First-principles data

Sn₂Sr₃BaTe₆ in P1 | r²SCAN | V/N 38 Å^3/atom
AuRbCsP in Ama2 | GGA-PBEsol | V/N 32 Å^3/atom
Ga₄AuZn₃Mg₂Sr₂ in Cm | r²SCAN | V/N 21 Å^3/atom
Hf2Mn3Fe in P63/mmc | r²SCAN+rVV10 | V/N 16 Å^3/atom
Sc3PtZn3Si2 in P-62m | MACE-MPA-0 (machine-learned potential) | V/N 17 Å^3/atom
Bi₂SeS₃ in Cm | PET-OMAD-S+D3(BJ) (machine-learned potential) | V/N 22 Å^3/atom
TiCu₂Li₂S₄ in I4̄2m | HSE | V/N 19 Å^3/atom
Ru₄TiSiGe₂ in Pmmm | r²SCAN | V/N 13 Å^3/atom
RhCaN in P4/mmm | r²SCAN+SOC | V/N 16 Å^3/atom
CsK3Li2Sb2 in Pm | r²SCAN | V/N 38 Å^3/atom
TaRuCoZn in F-43m | SevenNet-0 (machine-learned potential) | V/N 14 Å^3/atom
Zn₃HgTe₄ in Cm | Stillinger-Weber (force field) | V/N 30 Å^3/atom
CaY2Se4 in Imma | GGA-PBEsol | V/N 27 Å^3/atom
orthorhombic NiGe in Pnma | GGA-PBEsol | V/N 13 Å^3/atom; vs lab value: volume 13.40 Å³/atom (diffraction)
CuSO₄ in P4̄2c | GGA-PBEsol | V/N 13 Å^3/atom; vs lab value: CuSO4 (Pnma): volume 11.36 Å³/atom (diffraction)
Al₃Cu₃Ni₃Nb₂Ti in Imm2 | MACE-MPA-0 (machine-learned potential) | V/N 14 Å^3/atom
In2PAs in Pca21 | r²SCAN+rVV10 | V/N 24 Å^3/atom
Ti3Ga in Pmmn | r²SCAN+rVV10 | V/N 16 Å^3/atom; vs lab value: Ti3Ga (P63/mmc): volume 16.54 Å³/atom (diffraction)
Mg2STe in P3m1 | PET-MAD-S 1.6 (machine-learned potential) | V/N 28 Å^3/atom
HfZrNi2Ge2 in Pmn21 | GGA-PBEsol | V/N 15 Å^3/atom
W₄V₈Zr₄C₇N in Fmm2 | r²SCAN | V/N 12 Å^3/atom
Ca₃SiO₄Br₂ in P1̄ | GGA-PBEsol | V/N 18 Å^3/atom
Al₂Co₂Ti in I4mm | GGA-PBEsol | V/N 12 Å^3/atom
NiFe₇ in P4/mmm | GGA-PBEsol | V/N 11 Å^3/atom